First-principles data

[DFT-LDA] VRhSb in F-43m, at 7.5 GPa: magnetic moment = 0.3 Bohr magnetons per atom
[DFT (PBEsol)] tetragonal Pd₃Co in No. 123, (001) in-plane biaxial strain of +2%: magnetic moment = 0.7 Bohr magnetons per atom; vs expt.: unstrained Pd3Co (alloy, Fm-3m): saturation moment per atom 0.85 μB (magnetic induction)
[N12] tetragonal VCdAg₂Te₄ in No. 121, [001] axis strained uniaxially by -0.5%: magnetic moment = 0.1 Bohr magnetons per atom
[PBEsol0] trigonal GaMnInF₆ in No. 149, (0001) in-plane biaxial strain of +1.5%: magnetic moment = 0.6 Bohr magnetons per atom
[v2-sregTM] rhombohedral IrBaF₆ in No. 166: magnetic moment = 0.1 Bohr magnetons per atom
[WC] Mn2CoAl in F-43m (remark: doubtful: the run may have ended in a false, metastable or unconverged electronic or spin state): magnetic moment = 1.9 Bohr magnetons per atom; vs expt.: saturation moment per atom 0.4875 μB (polycrystal, 5 K, SQUID)
[r2SCANh] trigonal TiCrSi₃C₅ in No. 156: magnetic moment = 0.2 Bohr magnetons per atom
[AM05] hexagonal Sn₄GaZnCo₆ in No. 191, keeping the Co₆ZnGaGe₄ lattice: magnetic moment = 0.1 Bohr magnetons per atom
[DFT (PBEsol)] hexagonal Mn₃Ge: magnetic moment = 1.1 Bohr magnetons per atom; vs expt.: Mn3Ge (D0_22, I4/mmm): saturation moment per atom 0.23 μB (298 K, composition Mn3.4Ge)
[PBEsol+D3(BJ)] Cu2SnGeO6 in Pmm2 (remark: not the ground state): magnetic moment = 0.1 Bohr magnetons per atom
[rMS-RPBEl] triclinic MoN₂F₄ in No. 2, [100] axis strained uniaxially by +1.6%: magnetic moment = 0.3 Bohr magnetons per atom
[HSE06 hybrid DFT] Fe3PdC in Pm-3m: magnetic moment = 2.0 Bohr magnetons per atom